BaCaFe4O8 (P-31m): theory against experiment

Volume
- calculated, DFT (PBE): 14.03 Å³/atom
- calculated, DFT (r2SCAN): 13.81 Å³/atom
- calculated, r²SCAN+U: 13.99 Å³/atom
- expt.: 13.93 Å³/atom (diffraction)